First-principles data

## In2GaAl2Sb5 [I-4m2, No. 119]
optB86b-vdW results
computed smallest direct gap: 0.200 eV

## Na2CdZnP2 [P-6m2]
HSE06 results
computed smallest direct gap: 1.050 eV

## In2Ga2S5Se [C2], -3% uniaxial strain along [100]
MVS results
remark: doubtful: the run may have ended in a false, metastable or unconverged electronic or spin state
computed smallest direct gap: 1.551 eV

## Na3VS3Se [R3m], on the lattice of Ag3VS3Se
PBEsol results
computed smallest direct gap: 1.864 eV

## HfPb2GeO8 [Cmm2, No. 35]
HSE06 results
computed smallest direct gap: 1.776 eV

## SnGe3S4 [Pm, No. 6]
GW (G0W0@HSE06) results
computed smallest direct gap: 1.925 eV
expt.: Ge0.75Sn0.25S (Pnma): smallest direct gap 1.43 eV (nanostructure, diffuse reflectance)

## CdGaAsS [R3m, No. 160], (0001) plane strained biaxially by -1%
GW (G0W0@HSE06) results
computed smallest direct gap: 1.788 eV

## stannite copper zinc germanium sulfide
SCAN results
computed smallest direct gap: 0.722 eV
expt.: band gap 2.25 eV (stannite, 300 K, direct)